Simulation summary

| formula | space group | system | theory | remark | top zone-centre optical mode [1/cm] | expt. |
|---|---|---|---|---|---|---|
| LaNbS4 | C2/c | - | MACE-MPA-0 (machine-learned potential) | without LO-TO splitting | 383 | - |
| AlGa2P2As | P-3m1 | - | MACE-MPA-0 (machine-learned potential) | without LO-TO splitting | 233 | - |
| YScAuAg | F-43m | - | vdW-DF3-opt1 | without LO-TO splitting | 183 | - |
| intermetallic TiWAl | I4mm | - | PBEsol | without LO-TO splitting | 341 | - |
| AlIn5N4As2 | P3m1 | - | PBEsol | without LO-TO splitting | 680 | - |
| beta-cristobalite SiO2 | I-42d | shear strain of +3% between the [110] and [001] directions | N12 | without LO-TO splitting | 1188 | unstrained SiO2 (P42/mnm): highest zone-centre phonon = 966.2 cm⁻¹ (Raman) |
| Cu2ZnSnS4 | I-4 | +3.6% biaxial strain in the (001) plane | PET-OMAD-S (machine-learned potential) | without LO-TO splitting | 320 | unstrained Cu2ZnSnS4 (I-4): highest zone-centre phonon = 352 cm⁻¹ (single crystal, polarised Raman scattering) |
| ordered Ba0.25Sr0.75O | Pm-3m | (001) biaxial strain, ε∥ = +2%, ε⊥ = 0 | optB88-vdW | without LO-TO splitting | 312 | - |
| C40 CrSi2 | P6_222 | - | HSE06 | without LO-TO splitting | 511 | highest zone-centre phonon = 456 cm⁻¹ (single crystal, 295 K, circularly polarised Raman) |
| K2LiIrH6 | P-3m1 | - | HSE06 | without LO-TO splitting | 2021 | - |
| Pd2InGa | Fm-3m | - | SevenNet-0 (machine-learned potential) | without LO-TO splitting | 136 | - |
| rubidium iridium fluoride (RbIrF6) | R-3m | constrained to the KIrF6 lattice | r2SCAN | without LO-TO splitting | 674 | - |
| ZrCu2Ga | Fm-3m | -1.5% uniaxial strain along [111] | PBEsol | without LO-TO splitting | 220 | - |
| A15 AuNb3 | - | (110) biaxial strain, ε∥ = +1%, ε⊥ = 0 | PBEsol | without LO-TO splitting | 223 | - |
| intermetallic MoCo | Pmma | - | r2SCAN | without LO-TO splitting | 257 | - |
| Zr2As | I4/mmm | -2% uniaxial strain along [001] | PBEsol | without LO-TO splitting | 277 | - |
| Hf4ZrS9Te | P3m1 | +3% uniaxial strain along [11-20], other dimensions held | rVV10 | without LO-TO splitting | 318 | - |
| intermetallic Rh3PtAl4 | Pmmm | - | HSE06 | without LO-TO splitting | 337 | - |
| intermetallic PtPd2Cu | Cmmm | - | EAM (force field) | without LO-TO splitting | 235 | - |
| intermetallic Ti2CuAl | P4/mmm | - | EAM (force field) | doubtful: it relaxed to a cell whose proportions differ from the given one's by over 8%; without LO-TO splitting | 312 | - |
| AtBr3 | Cmc21 | on the lattice of AtCl3 | rev-vdW-DF2 | without LO-TO splitting | 203 | - |
| ordered Mg0.2Cd0.8Te | R3m | - | PET-MAD-S 1.6 (machine-learned potential) | without LO-TO splitting | 271 | - |
| intermetallic CuAl5 | C2/m | - | PBEsol | without LO-TO splitting | 351 | - |
| strontium ruthenium silicide (SrRu2Si2) | I4/mmm | - | PBEsol | without LO-TO splitting | 397 | - |
| ZrSn2S3Se3 | P3m1 | - | rVV10 | without LO-TO splitting | 306 | - |
| zinc-blende InP | F-43m | shear strain of +2.4% between the [110] and [001] directions | r2SCAN | without LO-TO splitting | 298 | unstrained InP (zinc blende (B3), F-43m): highest zone-centre phonon = 306.9 cm⁻¹ (confocal micro-Raman) |
| antiperovskite Ca3NBi | - | P = 2 GPa | PBEsol | without LO-TO splitting | 318 | - |
| intermetallic Fe3Cu4Ga | P4/mmm | - | SevenNet-0 (machine-learned potential) | without LO-TO splitting | 263 | - |
| K6Hg3O | C2/m | - | LDA | without LO-TO splitting | 304 | - |
| RbKPdBr4 | Pmmm | - | PBEsol | without LO-TO splitting | 257 | - |
| Ag8TeF6 | R-3 | - | SevenNet-0 (machine-learned potential) | without LO-TO splitting | 297 | - |
| barium zinc arsenide (BaZn2As2) | P4/mmm | - | HSE06 | without LO-TO splitting | 162 | - |